{"compound": "Na-Lu-Sn compound NaLuSn", "space_group": "F-43m", "method": "GW (G0W0@r²SCAN)", "computed electronic band gap [eV]": 1.3}
{"compound": "Pt2SbTe", "space_group": "R-3m", "method": "r²SCAN+rVV10", "computed electronic band gap [eV]": 0.0}
{"compound": "Th-Ni-Zn compound ThNi2Zn3", "space_group": "P6/mmm", "method": "DFT-r2SCAN", "computed electronic band gap [eV]": 0.0}
{"compound": "lithium strontium iridium hydride LiSrIrH6", "space_group": "F-43m", "method": "DFT-HSE06", "computed electronic band gap [eV]": 4.8}
{"compound": "bismuth oxyiodate", "space_group": "Pca21", "method": "DFT-HSE06", "computed electronic band gap [eV]": 3.6, "experiment": "band gap = 3.0 eV (powder, UV-vis diffuse reflectance)"}
{"compound": "germanium tetrachloride", "space_group": "P-43m", "method": "DFT-HSE06", "computed electronic band gap [eV]": 4.8}
{"compound": "calcium chloride", "space_group": "R-3m", "method": "DFT-HSE06", "computed electronic band gap [eV]": 6.7, "experiment": "CaCl2 (Pnnm): band gap = 10.5 eV (single crystal, XPS and quantum yield)"}
{"compound": "calcium magnesium cadmium nitride CaMgCdN2", "space_group": "P3m1", "method": "DD-RSH-CAM with spin-orbit coupling", "computed electronic band gap [eV]": 1.4}
{"compound": "In2IBr", "space_group": "P4/mmm", "method": "r²SCAN+rVV10", "computed electronic band gap [eV]": 1.0}
{"compound": "Na3TlSe", "space_group": "P4/nmm", "system": "no spin", "method": "r²SCAN+rVV10", "computed electronic band gap [eV]": 0.0}
{"compound": "Cs2GeI2Br2", "space_group": "Fmm2", "method": "DD-r²SCANH with spin-orbit coupling", "computed electronic band gap [eV]": 2.9}
{"compound": "MgNb2W2O12", "space_group": "R3", "method": "DFT-HSE06", "computed electronic band gap [eV]": 3.9}